HgMgSe₄Zn₂ (I-4, No. 82)
functional: DFT-r2SCAN
electronic permittivity by r2SCAN: 6.58

H₂Si (Cmcm, No. 63)
functional: DFT-HSE06
net magnetic moment: 0.00 μB per atom

AuCu3-type Sn₃Y
functional: DFT-r2SCAN
volume: 25.9 Å³ per atom

L21 Au₂InYb(211) surface
functional: DFT-PBEsol
surface energy: 1.01 J/m²

GdYO2 (P63/mmc), interstitial F
functional: DFT-r2SCAN
remark: with one O atom pushed out of its site, with the framework broken
binding energy of one added F atom: 5.47 eV

Na₃Sb₃Sn(001) surface (Cm, No. 8)
functional: DFT-r2SCAN
remark: on the second side of (001), with the saddle 0.03 eV below the gas
barrier to splitting gaseous H2O in r2SCAN: 0.00 eV

LiSc2O3 (C2/m)
functional: DFT-r2SCAN
formation energy: -3.18 eV per atom

Au₂Mg₃Sn (P-3m1, No. 164), V_{Mg}⁰
functional: DFT-r2SCAN
change of the net moment by a vacancy: 0.00 μB

AuCu₈(411) surface (I4/mmm, No. 139)
functional: DFT-r2SCAN
surface energy: 1.59 J/m²

Bi2CoFeO6 (R3)
functional: DFT-r2SCAN
density: 8.91 g/cm³
energy above competing phases: 46 meV/atom
cohesive energy: 4.45 eV/atom

Gd₂O₅Zr (Cmcm, No. 63)
functional: DFT-r2SCAN
largest atomic moment: 6.83 μB
magnetisation: 0.00 T
lead of parallel spins over the best other order: -4 meV per magnetic atom

Cs₂Mg₃P₄Sn (Cm, No. 8), Hᵢ
functional: a hydrogen-like model (on r2SCAN's band mass)
remark: a hydrogen-like estimate
defect's donor level, below the conduction-band bottom: 0.03 eV
defect's deepest level, from the nearer band edge: 0.03 eV

Ag2MgGeS4 (Pc)
functional: DFT-HSE06
theoretical band gap: 2.59 eV

Te₄TlY (P4/nbm, No. 125)
functional: DFT-r2SCAN
formation energy: -0.82 eV per atom

PbC2O4 (P-1)
functional: DD-RSH-CAM with spin-orbit coupling
theoretical excess of the least direct gap over the band gap by DD-RSH-CAM: 0.02 eV

GeNTi₃(130) surface (Cmcm, No. 63)
functional: DFT-r2SCAN
surface energy: 1.71 J/m²

Ca₂F₇Rb₃ (P4₂/mnm, No. 136)
functional: DFT-r2SCAN
bulk modulus: 45 GPa

zinc-blende CdTe (F-43m)
functional: G0W0@r2SCAN
theoretical band gap by G0W0: 1.80 eV
lab value: band gap 1.5 eV (sphalerite, at Γ)

GaHf₃N₂(10-10) surface (P6₃/mmc, No. 194)
functional: the study of adsorption in HSE06 (starting from r2SCAN's structures)
adsorption energy of H by HSE06: -0.62 eV
adsorption energy of N by HSE06: -1.77 eV
adsorption energy of H less that of N by HSE06: 1.15 eV

C15 HfNi2 (Fd-3m), (311) surface, no spin
functional: DFT-PBEsol
work function: 4.31 eV

cuspidine-type Ga₂Nd₄O₉
functional: DFT-r2SCAN
volume: 15.6 Å³ per atom

CaO₃Sn (Pnma, No. 62)
functional: DFT-HSE06
volume: 12.3 Å³ per atom
lab value: volume 12.42 Å³/atom (diffraction)

NaLiTe (Pnma)
functional: HSE06+D3
formation energy: -1.19 eV per atom

Ca₅P₈(10-1) surface (C2/m, No. 12)
functional: DFT-r2SCAN
surface energy: 0.66 J/m²

double perovskite Ba₂InO₆Ta(110) surface
functional: the study of adsorption in HSE06+D4 (starting from r2SCAN's structures)
adsorption energy of H by HSE06+D4: -1.221 eV

Ba₇O₈₈SnTa₃₂ (P312, No. 149)
functional: DFT-r2SCAN
volume: 13.4 Å³ per atom

AgDySe₂(001) surface (I4₁md, No. 109)
functional: DFT-r2SCAN
remark: perhaps lowered by a distortion
surface energy: 0.39 J/m²

chalcopyrite InLiTe₂, V_{In}⁰
functional: r2SCAN+rVV10
change of the net moment by a vacancy: 1 μB

BaLaGa3O7 (Cmm2)
functional: DFT-HSE06
theoretical band gap: 5.13 eV

Ca₂Cu₂Ge₃ (Cmcm, No. 63)
functional: DFT-r2SCAN
mean energy of a set of vacancies: 1.30 eV

BiS₂ (C2/m, No. 12), Ta_{Bi}
functional: the study of a defect (r2SCAN+rVV10, against HSE06's band edges)
defect's formation energy in mid-gap, under the growth that favours it: 2.16 eV

FeSi-type RuSi (P213)
functional: DD-RSH-CAM with spin-orbit coupling
theoretical band gap: 0.40 eV
lab value: band gap 0.31 eV (activated resistivity)